First-principles data

CaAgCl6 (R-3m) was studied in r2SCAN meta-GGA, where its E_f equals -1.09 eV atom⁻¹. Within HSE06+BSE, magnesium metasilicate post-perovskite (Cmcm) (pressure: 3 GPa) is found to have a 589 nm reflectivity of 8.697 % and a refractive index at 589 nm of 1.837. Experimentally, MgSiO3 (phase not stated) at ambient pressure has a refractive index of 1.65 (at 589 nm). Within r2SCAN meta-GGA, C3Si (Pmma) (+1.5% equibiaxial strain in (001)) is found to have a cell volume per atom of 8.2 A^3/atom. In4Al3As4P3 (R3m) (at 1.5 GPa) was studied in DFT (PBEsol), where its direction-averaged hole mass m_h (harmonic mean) equals 0.158 m_0. Within HSE06 hybrid DFT, Al4CaMg4N8Sr (P1) (+1.5% equibiaxial strain in (001)) is found to have a largest Sr–ligand distance in the first coordination shell of 2.901 angstrom and an ε_⊥ (normal to the (001) plane) of -0.849 %. Within BEEF-vdW, CoCr2O6Sn (R3) (fixed MnCr2SnO6 cell) is found to have a magnetic moment per atom of 0.30 μB per atom. C28H18N2O2 (P21/c) (pressure: 1.5 GPa) was studied in MACE-MPA-0+D3(BJ) (machine-learned potential), where its cell volume per atom equals 9.1 A^3/atom. As measured, C28H18N2O2 (P21/c) at ambient pressure has a volume of 9.75 Å³/atom (296 K, diffraction). GeHf2SiV2 (Cmcm) was studied in MS1, where its mean density of states in a window of roughly ±0.4 eV centred on E_F equals 0.536 states/eV per atom.